crystal & symmetry & case & lab value & theory & remark & highest zone-center phonon frequency [cm-1] \\
\hline
LiMg6GaO8 & P4/mmm & - & - & DFT (PBE) & without LO-TO splitting & 640 \\
cubic Zr$_{2}$SrBaO$_{6}$ & Fm$\bar{3}$m, #225 & - & - & SevenNet-0 (machine-learned potential) & without LO-TO splitting & 804 \\
MoSeS & P-3m1 & +3.6% biaxial strain in the (0001) plane & MoSeS (P3m1): highest zone-centre phonon = 442 cm⁻¹ (film, 1 layer, 10 K, Raman) & PBE+D3(BJ) & without LO-TO splitting & 425 \\
cubic Hg$_{2}$SrTl & Fm$\bar{3}$m, #225 & - & - & PET-OMAD-S (machine-learned potential) & without LO-TO splitting & 111 \\